Calculated properties

## InAl6P7 in R3m
TASK results
hole mass (harmonic mean over directions): 0.430 m_e

## chalcopyrite magnesium silicon diphosphide
rSCAN results
volume: 20.7 Å³ per atom
lab value: volume = 20.65 Å³/atom (diffraction)

## MgZrGa₆ in C2/m, atomic ordering with P4/mmm symmetry
r2SCAN+D3(BJ)-ATM results
density of states within about 0.4 eV of the Fermi level: 0.368 states/eV per atom

## Fe₇Mn in Cmmm
GGA-PBEsol results
net magnetic moment: 1.95 μB per atom

## Sc₆FeAg₂ in Amm2, (010) plane strained biaxially by +0.8%
GGA-PBEsol results
volume: 20.2 Å³ per atom

## Cr₈Ru in I4/mmm, (001) plane strained biaxially by +1.5%
GGA-PBEsol results
volume: 11.7 Å³ per atom

## cobalt phosphoselenide in P2₁/c
SCAN results
theoretical smallest direct gap: 0.926 eV

## CrMo₃ in Fm3̄m, external pressure of 5 GPa
GGA-PBEsol results
Poisson's ratio (Hill average): 0.307
longitudinal speed of sound in a polycrystal: 6.864 km/s
transverse speed of sound in a polycrystal: 3.623 km/s
elastic Debye temperature: 499.2 K

## beta-molybdenum digermanide, uniaxially strained by +1.6% along [110]
LDA results
density of states within about 0.2 eV of the Fermi level: 0.243 states/eV per atom
mean Fermi velocity: 3.782 10⁵ m/s

## Sc₆CuTeSe in P6̄2m
r2SCAN+SOC results
volume: 20.9 Å³ per atom

## GeSeTe, two-dimensional (2D) nanosheet
vdW-DF-cx results
lowest optical phonon at the zone centre (negative if imaginary): 77.53 cm⁻¹

## simple hexagonal Si in P6/mmm, started as P6/mmm
HSE results
density of states within about 0.4 eV of the Fermi level: 0.297 states/eV per atom